Relaxed structures from a DFT study of α-Ga2O3 (R-3c) with Ce on 6.25% of the Ga sites (2.6×10²¹ cm⁻³); periodic array of neutral dopants, at the undoped r2SCAN lattice

They can include metastable forms, forms that only their symmetry keeps from distorting, and reference structures, such as a clean host or a free molecule. Many lattices were held, and may come from another functional.

A doped cell (CeGa15O24, net moment 0.9 μB), relaxed in r2SCAN on the undoped crystal's lattice:
{"group": "R3", "cell": {"a": 9.971, "c": 13.444}, "sites": [["Ce", "3a", 0, 0, 0.8905], ["Ga", "3a", 0, 0, 0.1449], ["Ga", "3a", 0, 0, 0.3544], ["Ga", "3a", 0, 0, 0.6528], ["Ga", "9b", 0.0063, 0.4978, 0.3572], ["Ga", "9b", 0.0073, 0.505, 0.145], ["Ga", "9b", 0.1655, 0.3371, 0.1912], ["Ga", "9b", 0.1702, 0.8253, 0.9802], ["O", "9b", 0.0053, 0.1507, 0.2487], ["O", "9b", 0.0117, 0.8372, 0.0736], ["O", "9b", 0.0124, 0.1715, 0.5843], ["O", "9b", 0.0138, 0.6783, 0.5793], ["O", "9b", 0.0208, 0.3384, 0.086], ["O", "9b", 0.1282, 0.4472, 0.5853], ["O", "9b", 0.1595, 0.1561, 0.749], ["O", "9b", 0.1694, 0.6832, 0.0825]]}
